Calculations on MgAs2 in I4122 with TASK yield a calculated minimum direct band gap of 1.768 eV. With r²SCAN, we obtain for ordered Cs<sub>0.5</sub>K<sub>0.5</sub>Br in No. 166 (under 1 GPa) a calculated minimum direct band gap of 5.052 eV. With HSE06, we obtain for clinosafflorite (cobalt diarsenide) a calculated minimum direct band gap of 0.383 eV. In experiments on CoAs2 (P21/c), the band gap is 0.35 eV (thermal gap, approximate). With r²SCAN, we obtain for Pb<sub>2</sub>K<sub>2</sub>S<sub>3</sub> in No. 12 a calculated minimum direct band gap of 1.594 eV. Calculations on Te<sub>2</sub>Se in No. 160 (under biaxial strain of +1.2% in the (0001) plane) with LDA yield a calculated minimum direct band gap of 0.645 eV. Calculations on AlZnBO<sub>4</sub> in No. 82 (under biaxial strain of -0.8% in the (001) plane) with vdW-DF-cx yield a calculated minimum direct band gap of 4.440 eV. With HSE06, we obtain for La<sub>2</sub>RbCsO<sub>4</sub> in No. 187 a calculated minimum direct band gap of 4.436 eV. Calculations on AlTlCl<sub>2</sub>F<sub>4</sub> in No. 12 (at the lattice parameters of TlGaCl<sub>2</sub>F<sub>4</sub>) with LDA yield a calculated minimum direct band gap of 1.541 eV. With GW (G₀W₀@r2SCAN), we obtain for Hg<sub>2</sub>Pb<sub>5</sub>S<sub>6</sub>Se in No. 44 a calculated minimum direct band gap of 1.349 eV. With HSE06, we obtain for Zn<sub>3</sub>CdMg<sub>2</sub>O<sub>6</sub> in No. 156 (under biaxial strain of +1.6% in the (10-10) plane) a calculated minimum direct band gap of 2.794 eV. With LDA, we obtain for HfSi<sub>2</sub>GeO<sub>8</sub> in No. 35 a calculated minimum direct band gap of 2.654 eV. With TPSSh, we obtain for rock-salt CaO in Fm-3m (+1.6% uniaxial strain along [110], other dimensions held) a calculated minimum direct band gap of 5.061 eV. Experiment gives unstrained CaO (NaCl structure, Fm-3m) a smallest direct gap of 6.88 eV (2 K, at X). Calculations on MgSe<sub>2</sub> in No. 140 with HSE06 yield a calculated minimum direct band gap of 1.011 eV. Calculations on Cu<sub>2</sub>Y<sub>2</sub>Zn<sub>2</sub>As<sub>3</sub>P in No. 8 with HISS yield a calculated minimum direct band gap of 0.728 eV and a hole effective mass (harmonic mean over directions) of 0.191 m0. Calculations on GaSF in No. 160 (under 4 GPa) with HSE06+D3 yield a calculated minimum direct band gap of 4.812 eV. Calculations on lithium orthotantalate in No. 12 with LMBJ yield a calculated minimum direct band gap of 4.239 eV. When Li3TaO4 (alloy, Fm-3m) is measured, the smallest direct gap is 4.95 eV (diffuse reflectance). With PBE0, we obtain for HgCd<sub>2</sub>MgTe<sub>4</sub> in No. 6 (under 2 GPa) a calculated minimum direct band gap of 2.067 eV. With rMS-RPBEl, we obtain for LaAuSe2 in C2/m (-1% biaxial strain in the (001) plane) a calculated minimum direct band gap of 1.557 eV. Calculations on CuPt-ordered In<sub>0.5</sub>Ga<sub>0.5</sub>P in No. 160 (under biaxial strain of +3% in the (10-10) plane, other dimensions fixed) with r²SCAN yield a calculated minimum direct band gap of 0.667 eV. Measurements on unstrained In0.5Ga0.5P (CuPt-ordered, R3m) find a band gap of 1.85 eV (298 K, ordered alloy, smallest gap observed). Calculations on HP1-silicon disulfide (under uniaxial strain of +2.4% in the [010] direction) with N12-SX yield a calculated minimum direct band gap of 4.629 eV. Calculations on cesium hexachloroantimonate(V) in No. 148 (under biaxial strain of +1.2% in the (0001) plane) with HSE06 yield a calculated minimum direct band gap of 3.416 eV. With TPSSh, we obtain for ordered CdSe<sub>0.25</sub>Te<sub>0.75</sub> in No. 6 (under biaxial strain of -0.5% in the (001) plane) a calculated minimum direct band gap of 1.251 eV. Calculations on MgPb<sub>2</sub>SSe<sub>2</sub> in No. 44 with HSE06 yield a calculated minimum direct band gap of 1.676 eV. With PBEsol+D3(BJ), we obtain for silicon phosphide in No. 160 (remark: doubtful: the gap is so narrow that the bands may be crossed or inverted) a calculated minimum direct band gap of 1.913 eV. Experimentally, SiP (Cmc21) has a band gap of 1.71 eV. Calculations on AlAs in P42/mnm (-3.6% uniaxial strain along [110], other dimensions held) with M11 yield a calculated minimum direct band gap of 6.180 eV. In experiments on unstrained AlAs (zincblende, F-43m), the smallest direct gap is 3.14 eV (300 K, transmission). With PBEsol, we obtain for TlNa<sub>2</sub>PSe<sub>4</sub> in No. 121 a calculated minimum direct band gap of 1.773 eV. With HSE06, we obtain for loellingite iron diarsenide (remark: doubtful: the k-points may have missed a band edge, or a crossing of bands) a calculated minimum direct band gap of 1.751 eV. With GW (G₀W₀@LDA), we obtain for AgAlO2 in P63/mmc a calculated minimum direct band gap of 4.190 eV. With GW (G₀W₀@r2SCAN), we obtain for orthorhombic BaSi2 in Pnma (+0.8% biaxial strain in the (010) plane) a calculated minimum direct band gap of 1.579 eV. Experiment gives BaSi2 (Pnma) a smallest direct gap of 1.39 eV (film, 500 nm, 295 K, direct absorption edge from photocurrent spectrum). With HSE06, we obtain for GaPtHfLi in No. 216 a calculated minimum direct band gap of 2.596 eV. With r2SCANh, we obtain for thallium bismuth sulfide in No. 166 (under 0.5 GPa) a calculated minimum direct band gap of 1.046 eV. In the lab, TlBiS2 (R-3m) at ambient pressure shows a band gap of 0.4 eV. Calculations on In<sub>2</sub>LiNaTe<sub>4</sub> in No. 82 ([001], [100] shear strain component = +1.5%) with HISS yield a calculated minimum direct band gap of 2.454 eV.